Simulation summary

AgAlCd2Te4 (I-42m); PET-OMAD-S (machine-learned potential); formation enthalpy -0.3 eV per atom
ZnCd3Se2Te2 (Amm2); PET-MAD-S 1.6 (machine-learned potential); formation enthalpy -0.7 eV per atom
CoSn2 (I4/mcm); PET-OMat-S (machine-learned potential); formation enthalpy -0.1 eV per atom
Co3Ta2V (R-3m); r2SCAN-L (remark: doubtful: it includes the strain energy of another functional's geometry); formation enthalpy -0.2 eV per atom
AgYZn4 (P6/mmm); optPBE-vdW; formation enthalpy -0.3 eV per atom
F6InY (Fm-3m); r2SCAN; formation enthalpy -3.6 eV per atom
O8Pb3Si (Immm); PBEsol; formation enthalpy -1.2 eV per atom
CoNbPtSi2 (I-4m2); LDA (remark: doubtful: it includes the strain energy of another functional's geometry); formation enthalpy -0.6 eV per atom
AuF6K2Na (Fm-3m); SCAN (remark: doubtful: it includes the strain energy of another functional's geometry); formation enthalpy -2.2 eV per atom
Au2MoNi (P4mm); PBEsol; formation enthalpy 0.0 eV per atom
GeNi2Si (Pmc21); r2SCAN+rVV10; formation enthalpy -0.4 eV per atom
Te6TiZr (Pm); rVV10; formation enthalpy -0.5 eV per atom
AlIn3N2P2 (Pmm2); SOGGA; formation enthalpy -0.1 eV per atom
C4GeSn5 (I-4m2); r2SCAN; formation enthalpy 0.7 eV per atom
AlMoNi2 (P63/mmc); WC; formation enthalpy -0.2 eV per atom
Ba2Rh (P-3m1); HSE06; formation enthalpy -0.2 eV per atom
SrPtWO6 (P312); PBEsol; formation enthalpy -1.9 eV per atom
Cu6InSn (Fm-3m); PET-OMat-S (machine-learned potential); formation enthalpy 0.0 eV per atom
Co3FeMn2Si6 (C2/m); PET-OMat-S (machine-learned potential); formation enthalpy -0.5 eV per atom
Pb3Zn3Te5Se (Cm); optB88-vdW; formation enthalpy -0.2 eV per atom
BaMgC2O6 (R-3); PBEsol; formation enthalpy -2.2 eV per atom [lab value: BaMgC2O6 (R-3c): formation enthalpy -2351 kJ/mol (298.15 K, temperature dependence of the solubility product)]
Al2O3 (P63/mmc); MACE-MPA-0 (machine-learned potential); formation enthalpy -3.1 eV per atom [lab value: Al2O3 (rhombohedral, R-3c): formation enthalpy -1675.7 kJ/mol, or -3.4735 eV/atom (298 K)]
As3GaP2Sb4 (Imm2); SOGGA; formation enthalpy 0.3 eV per atom
TaNbRu3Co3 (P4mm); LDA; formation enthalpy -0.2 eV per atom
Na2HOCl (P4mm); MS1 (remark: doubtful: it includes the strain energy of another functional's geometry); formation enthalpy -1.6 eV per atom
Al3CW8 (P422); AM05 (remark: doubtful: it includes the strain energy of another functional's geometry); formation enthalpy 0.3 eV per atom
CaCu2GaGe (I4mm); r2SCAN; formation enthalpy -0.4 eV per atom
Ag4SeTe (P21); LDA (remark: doubtful: it includes the strain energy of another functional's geometry); formation enthalpy 0.0 eV per atom
GaN5Sc4 (Imm2); r2SCAN; formation enthalpy -1.6 eV per atom
BGaAl3As5 (Imm2); LDA; formation enthalpy -0.2 eV per atom
Ga6MgZr (P4/mmm); N12; formation enthalpy -0.4 eV per atom
CrGaIr2O8 (Immm); r2SCAN; formation enthalpy -1.4 eV per atom